First-principles data

formula	space group	method	remark	result	experiment
CGeV$_2$	P6$_3$/mmc, No. 194	revTPSS	-	elastic constant C33 310 GPa; elastic constant C44 169 GPa; elastic constant C66 88.5 GPa	-
CoF2	P42/mnm	revPBE	-	bulk modulus 88 GPa	bulk modulus = 104 GPa (at room temperature, by x-ray diffraction under pressure)
sodium ditungstate	Cmce, No. 64	RPBE	-	static permittivity 10	static permittivity = 8.1 (ceramic, microwave frequency)
CsO$_6$Os$_2$	Fd$\bar{3}$m, No. 227	r²SCANh	-	lattice constant a 10.136 Å	a = 10.149 Å (β-pyrochlore)
ilmenite nickel titanate	R$\bar{3}$, No. 148	AM05	in its own antiferromagnetic order	net moment 0.0 μB per atom	saturation moment per atom = 0.446 μB (in a saturating field, 1.5 K, pulsed-field magnetisation)
diopside (calcium magnesium metasilicate)	C2/c, No. 15	optB86b-vdW	-	energy of formation -3.1 eV per atom	formation enthalpy = -3206.2 kJ/mol, or -3.323 eV/atom (diopside, 298 K)
tetragonal LaOCl	P4/nmm	B3LYP	-	calculated least direct gap 6.17 eV	-
Ag7PbP3S12	P21/c	rev-vdW-DF2	-	volume 21 Å³ per atom	volume = 21.37 Å³/atom (293 K, diffraction)
L12 Rh$_3$Zr	-	r²SCAN+D3	-	isotropic shear modulus 126 GPa; isotropic Young's modulus 322 GPa; isotropic Poisson's ratio 0.275; elastic constant C11 358 GPa; elastic constant C12 179 GPa; elastic constant C13 179 GPa	-
AsCV$_2$ MAX phase	-	AM05	-	longitudinal speed of sound 7.60 km/s; transverse speed of sound 4.35 km/s; Debye temperature 633 K	Debye temperature = 444 K (211 MAX phase, calorimetric)
Eu$_3$In$_2$P$_4$	Pnnm, No. 58	BLYP	-	volume 27 Å³ per atom	volume = 25.59 Å³/atom (90 K, diffraction)
corundum-type vanadium sesquioxide	-	optB88-vdW	-	isotropic shear modulus 97.8 GPa; isotropic Young's modulus 254 GPa; isotropic Poisson's ratio 0.301; elastic constant C11 306 GPa; elastic constant C12 135 GPa; elastic constant C13 176 GPa	shear modulus = 81.2 GPa (α-Al2O3 type (trigonal), single crystal, 298 K, Hill average, ultrasonic pulse), Poisson's ratio = 0.294 (α-Al2O3 type (trigonal), single crystal, 298 K, Hill average, ultrasonic pulse), C11 = 216 GPa (trigonal, single crystal, 293 K, ultrasonic), C12 = 71 GPa (trigonal, single crystal, 293 K, ultrasonic), C13 = 148 GPa (trigonal, single crystal, 293 K, ultrasonic)